DFT results

- ordered K<sub>2</sub>Si<sub>0.5</sub>Ge<sub>0.5</sub>P<sub>2</sub> (space group I222, #23): hybrid DFT (HSE06) calculated smallest direct gap 2.293 eV
- KNa2BiBr6 (space group R3), +0.8% biaxial strain in the (0001) plane: HISS calculated smallest direct gap 4.899 eV, energy relative to the unstrained cell 0.324 meV/atom, mean in-plane stress, positive in tension 0.188 GPa
- stannite-type Cu<sub>2</sub>ZnGeSe<sub>4</sub>, ε<sub>biax</sub> = -1% in the (001) plane: TASK calculated smallest direct gap 0.462 eV; vs lab value: unstrained Cu2ZnGeSe4 (I-4): band gap 1.38 eV (powder, diffuse reflectance)
- ordered In<sub>0.5</sub>Al<sub>0.5</sub>N (space group I-42d, #122): AM05 calculated smallest direct gap 1.427 eV; vs lab value: In0.5Al0.5N (alloy, wurtzite, P63mc): optical gap 2.56 eV (film, sputtered on sapphire, degenerate n-type 10^20-10^21 cm-3, Burstein-Moss shifted)
- CdSnSiO<sub>5</sub> (space group C2/c, #15), P = 8 GPa: hybrid DFT (HSE06) calculated smallest direct gap 4.582 eV
- barium calcium titanium selenide BaCaTiSe<sub>4</sub> (space group P4/nbm, #125): DD-r2SCANH calculated smallest direct gap 3.659 eV
- ZnTiTeO6 (space group P312): DD-r2SCANH calculated smallest direct gap 4.676 eV
- ordered In<sub>0.75</sub>Ga<sub>0.25</sub>Se (space group R3m, #160), (0001) plane strained biaxially by +3%, remaining dimensions unchanged: GW (G0W0 from r2SCAN) calculated smallest direct gap 0.753 eV
- In<sub>5</sub>AlAs<sub>2</sub>Sb<sub>4</sub> (space group P3m1, #156), ε<sub>biax</sub> = -2% in the (0001) plane: B3PW91 calculated smallest direct gap 0.441 eV
- rubidium indium iodide RbIn<sub>4</sub>I<sub>5</sub> (space group I4/m, #87), ε<sub>biax</sub> = +0.75% in the (001) plane: hybrid DFT (HSE06) calculated smallest direct gap 2.454 eV, energy relative to the unstrained cell 0.497 meV/atom, mean in-plane stress, positive in tension 0.230 GPa
- Ag<sub>4</sub>HF<sub>3</sub> (space group Pm-3m, #221): DFT (r2SCAN) calculated smallest direct gap 1.125 eV
- orthorhombic CaGeO<sub>3</sub> perovskite, ε<sub>biax</sub> = -1.5% in the (100) plane: hybrid DFT (HSE06) calculated smallest direct gap 4.294 eV
- YInO3 (space group Pnma), at 6 GPa: HISS+SOC calculated smallest direct gap 5.608 eV
- AsTeS<sub>2</sub> (space group P1, #1): evGW@r2SCAN calculated smallest direct gap 1.444 eV
- ordered CdS<sub>0.5</sub>Se<sub>0.5</sub> (space group I4<sub>1</sub>/amd, #141), ε<sub>biax</sub> = +0.75% in the (001) plane: DFT (r2SCAN) calculated smallest direct gap 1.012 eV
- NaCdPO<sub>4</sub> (space group I-4, #82), ε<sub>biax</sub> = -3% in the (100) plane: DD-RSH-CAM calculated smallest direct gap 8.425 eV
- strontium carbide Sr<sub>2</sub>C<sub>3</sub> (space group Pnnm, #58): vdW-DF3-opt1 calculated smallest direct gap 1.624 eV
- Al<sub>2</sub>NP (space group Pmn2<sub>1</sub>, #31), ε<sub>biax</sub> = +3% in the (001) plane: r2SCAN0 calculated smallest direct gap 1.926 eV
- B<sub>2</sub>Al<sub>4</sub>P<sub>5</sub>As (space group P3m1, #156): vdW-DF-cx calculated smallest direct gap 0.767 eV
- HfGeO<sub>4</sub> (space group I4<sub>1</sub>/amd, #141): hybrid DFT (HSE06) calculated smallest direct gap 6.236 eV
- ordered In<sub>0.75</sub>Al<sub>0.25</sub>N (space group P-43m, #215): DFT (LDA) calculated smallest direct gap 0.548 eV
- SrNiTeO<sub>6</sub> (space group P312, #149), ε<sub>biax</sub> = +2.4% in the (0001) plane: DD-RSH-CAM+SOC calculated smallest direct gap 4.546 eV
- Ga2AlN3 (space group P3m1), +3% uniaxial strain along [0001], other dimensions held: hybrid DFT (HSE06) calculated smallest direct gap 3.302 eV; vs lab value: Ga2AlN3 (alloy, P63mc): band gap 4.09 eV (film, photoluminescence peak)
- yttrium indium gallium nitride YIn<sub>3</sub>GaN<sub>5</sub> (space group R3m, #160), in the unit cell of ScIn<sub>3</sub>GaN<sub>5</sub>: DD-r2SCANH calculated smallest direct gap 1.613 eV